Computed values

| crystal | space group | system | functional | remark | result | lab value |
|---|---|---|---|---|---|---|
| tetragonal AgAsGa2S2 | #119 | - | HISS | - | cell volume per atom 21.9 Å³ per atom | - |
| MgLaCuP2 | P3m1 | -0.8% biaxial strain in the (11-20) plane | r2SCAN+SOC | - | strain-induced change in total energy 1.358 meV atom⁻¹; average in-plane stress (tensile positive) -1.337 GPa | - |
| tetragonal CNNbV | #109 | - | r2SCAN | - | ΔHf -0.87 eV per atom | - |
| orthorhombic CaNiS2 | #63 | - | HSEsol | doubtful | computed minimum direct energy gap 1.124 eV | - |
| monoclinic HfS3TeZr | #8 | under biaxial strain of +1.5% in the (100) plane, other dimensions fixed | vdW-DF2 | - | strain-induced change in total energy 4.335 meV atom⁻¹; average in-plane stress (tensile positive) 1.727 GPa | - |
| Y2ScAlO6 | R-3 | - | HSE06 | - | computed minimum direct energy gap 6.115 eV | - |
| tetragonal KGaS2 (potassium gallium disulfide) | #140 | - | MS-PBEl | doubtful: it includes the strain energy of another functional's geometry | ΔHf -1.00 eV per atom | - |
| monoclinic Mo2V | #12 | - | LDA | - | density of states within about 0.2 eV of the Fermi energy 0.573 states/eV per atom | - |
| CsYIn2I5Br | P1 | - | HSE06 | doubtful: it includes the strain energy of another functional's geometry | mixing energy relative to CsYIn2Br6 and CsYIn2I6 in the R3 structure -0.399 meV atom⁻¹ | - |
| orthorhombic CoFeNi | #44 | - | r2SCAN | - | net magnetic moment μ 1.78 μ_B/atom | Fe0.3333Co0.3333Ni0.3333 (alloy, Fm-3m): saturation moment per atom 1.7 μB (5 K, SQUID magnetometry) |
| rhombohedral RbICl2 (rubidium dichloroiodate) | #166 | - | WC | - | cell volume per atom 32.4 Å³ per atom | - |
| cubic As3BiTl4 | #215 | - | PBEsol | - | cell volume per atom 32.7 Å³ per atom | - |
| cubic O4PbZn2 | #227 | - | r2SCAN | - | min. optical phonon freq. at Γ (imag. as negative) 100.9 1/cm | - |
| rhombohedral Cd2HgTe4Zn | #160 | - | optB88-vdW | doubtful: the gap is so narrow that the bands may be crossed or inverted | computed minimum direct energy gap 0.095 eV | - |
| BaMgTiSe4 | P4/nbm | - | PBEsol | - | min. optical phonon freq. at Γ (imag. as negative) 28.76 1/cm; mean clamped-ion dielectric constant 5.487; directionally averaged long-wavelength refractive index 2.342; birefringence (ne − no) -0.070 | - |
| orthorhombic C2CoLu | #38 | [001]–[010] shear strain: +0.75% | PBEsol | - | min. optical phonon freq. at Γ (imag. as negative) 176.1 1/cm | - |
| BaPdO3 | R-3 | - | r2SCAN | doubtful: two programs disagree under PBEsol | orientationally averaged effective hole mass (harmonic average) 3.136 m_e | - |
| Mg2CdZnO4 | I-42m | +2.4% biaxial strain in the (001) plane, other dimensions held | r2SCAN | - | min. optical phonon freq. at Γ (imag. as negative) 126.5 1/cm; mean clamped-ion dielectric constant 3.744; directionally averaged long-wavelength refractive index 1.935 | - |
| Zn3GaAlS6 | R3m | - | HSE06+D3(BJ) | - | computed energy band gap 0.83 eV | - |
| CaGeIn4O8 | R3m | - | HSE06 | - | computed minimum direct energy gap 2.715 eV | - |
| BaScAgS2Se | Cmcm | at 3 GPa | PBEsol | - | min. optical phonon freq. at Γ (imag. as negative) 47.05 1/cm | - |
| trigonal Ni2Pt7 | #162 | (11-20) plane strained biaxially by +2.4% | optB86b-vdW | - | computed energy band gap 0.00 eV | - |
| orthorhombic AsAu4Ca4P3 | #42 | - | PBEsol | - | ΔHf -0.90 eV per atom | - |
| rhombohedral F3MoNa3O3 | #146 | (0001) plane strained biaxially by -3% | PBEsol | - | static εr 6.0 | - |
| orthorhombic LaNbO4 (lanthanum orthoniobate) | #36 | - | r2SCAN | - | cell volume per atom 13.7 Å³ per atom | LaNbO4 (C2/c): volume 13.95 Å³/atom (diffraction) |
| tetragonal Si7Sn | #121 | pressurized to 2 GPa | HSE06 | - | computed energy band gap 0.98 eV | - |
| tetragonal Ga2IrRu | #123 | - | LDA | - | density of states within about 0.2 eV of the Fermi energy 0.458 states/eV per atom; mean Fermi speed 5.208 10⁵ m/s | - |
| In2Al2PAs3 | P-4m2 | - | BEEF-vdW | without LO-TO splitting | ω_max(Γ) 358 1/cm | - |
| monoclinic Al2In2P3Sb | #8 | - | TASK | - | computed energy band gap 1.77 eV | - |
| tetragonal LaPPt | #109 | - | PBEsol | - | elastic stiffness c33 223.0 GPa; elastic stiffness c44 46.63 GPa; Drude plasma energy ħω_p averaged over directions 2.567 eV; ħω_p,ab 2.894 eV; bare c-axis plasma frequency ωp,c 1.738 eV; mean ρ0 × λ over crystal directions 27.72 10⁻¹⁶ Ω m² | - |
| CuTaO3 | C2/m | - | HSE06 | - | highest zone-center phonon frequency of the computed cell 948.9 1/cm | - |
| tetragonal Br4I2K2Te | #87 | - | LDA | - | ΔHf -1.26 eV per atom | - |